Calculated properties

Calculations on Sc2AlN3 in P-3m1 with PBE yield a volume of 10 Å³ per atom.
Calculations on In2AlP2As in P3m1 (pressure: 0.5 GPa) with GW (G0W0@PBE) yield a calculated band gap of 1.4 eV.
Calculations on GaNbC2 in P6_3mc (ε_biax = +3% in the (11-20) plane) with PBEsol yield a volume of 14 Å³ per atom.
Calculations on Rb2K4V2O7 in Pc with PBE+U yield a magnetic moment of 0.0 μB per atom.
Calculations on GaAlBN3 in P3m1 with GW (G0W0@PBEsol) yield a calculated band gap of 4.2 eV.
With PET-OMat-S (machine-learned potential), we obtain for CrTiNbN3 in P-3m1 (P-3m1 site ordering, fraction of unlike pairs = 0%) a volume of 10 Å³ per atom.
Calculations on IrTe2 in P-3m1 with PET-OMat-S (machine-learned potential) yield a volume of 25 Å³ per atom. In the lab, IrTe2 (C2) shows a volume of 23.77 Å³/atom (100 K, diffraction).
Calculations on CsV2P2 in I4/mmm with PET-OMat-S (machine-learned potential) yield a shear modulus (Hill average) of 21.13 GPa, a Young's modulus (Hill average) of 53.16 GPa, an elastic constant C11 of 63.56 GPa, an elastic constant C12 of 46.67 GPa, an elastic constant C13 of 12.44 GPa and an elastic constant C33 of 64.63 GPa.
Calculations on ScNbAs2Cl2 in P-6m2 with MS2 yield a calculated band gap of 0.0 eV.
Calculations on Li12ReMoN8 in P-4m2 with PBEsol (remark: doubtful) yield a largest spin moment on one atom of 0.511 μB.
Calculations on ZrSe2 (zirconium diselenide) in P-3m1 (-1.5% axial strain in the [11-20] direction) with LDA (remark: without LO-TO splitting) yield a highest zone-center phonon of 254 cm⁻¹.
With r²SCAN+rVV10, we obtain for W2S3Te in Pmc2_1 (remark: doubtful: it includes the strain energy of another functional's geometry) a formation energy of -0.7 eV per atom.
Calculations on 4H-silicon carbide (ε_biax = +2% in the (11-20) plane) with PBE yield a volume of 11 Å³ per atom. In experiments on unstrained SiC (R3m), the volume is 10.35 Å³/atom (diffraction).
Calculations on Lu2Ni12P7 in P-6 (ε_biax = +3% in the (0001) plane) with optB88-vdW yield a density of states within about 0.4 eV of the Fermi level of 0.553 states/eV per atom.
Calculations on InBAsSb in Pmm2 (ε_biax = +1% in the (001) plane) with PBEsol yield a calculated band gap of 0.0 eV.
Calculations on Ba2ZrTiO6 in Fm-3m (pressure: 5 GPa) with r²SCAN0 yield a calculated band gap of 5.0 eV. As measured, Ba2ZrTiO6 (alloy, Pm-3m) at ambient pressure has a band gap of 3.3 eV (diffuse reflectance).
Calculations on LaScAl2O6 in P-3m1 (ε_biax = +1% in the (10-10) plane) with PET-OMat-S (machine-learned potential) yield a volume of 12 Å³ per atom.
Calculations on bismuthinite (Bi2S3) in Pnma (+2.4% biaxial strain in the (001) plane, other dimensions held) with PET-OMat-S+D3(BJ) (machine-learned potential) yield an energy relative to the unstrained cell of 8.422 meV/atom and a mean in-plane stress, positive in tension of 2.048 GPa.
Calculations on PbFCl-type SrFCl with PBE yield a lowest optical phonon at the zone centre (negative if imaginary) of 99.23 cm⁻¹, a mean electronic relative permittivity of 2.864, a long-wavelength refractive index (mean over directions) of 1.692 and a birefringence (extraordinary less ordinary index) of -0.018. Experiment gives it an electronic permittivity of 2.71 (in the basal plane) and a refractive index of 1.651 (tetragonal, at 589 nm, in the basal plane).
With PBE, we obtain for LuAlS3 in C2/m a density of 4.698 g/cm³, a mean distance to the nearest neighbour of 2.450 Å, a lattice constant a of 13.48 Å, a lattice constant b of 3.766 Å, a lattice constant c of 8.634 Å and a β of the conventional cell of 106.0 °.
Calculations on Zr2TaNbN4 in Pmm2 with SevenNet-0 (machine-learned potential) yield a lowest optical phonon at the zone centre (negative if imaginary) of 59.76 cm⁻¹.
Calculations on PdCo3 in Cmmm with LDA yield a magnetic moment of 1.3 μB per atom.
With PBE+D3(BJ), we obtain for Cu2Sb2S5 in P-3m1 a volume of 19 Å³ per atom.
With LDA, we obtain for NbSnSe2Te2 in P2/m (ε_biax = -4.5% in the (001) plane) a calculated band gap of 0.0 eV.